How well do first-principles methods describe DyAu2Si2 (I4/mmm)?

### Volume
| source | value | notes |
|---|---|---|
| measured | 18.06 Å³/atom | diffraction |
| r2SCAN meta-GGA | 18.28 Å³/atom | calculated |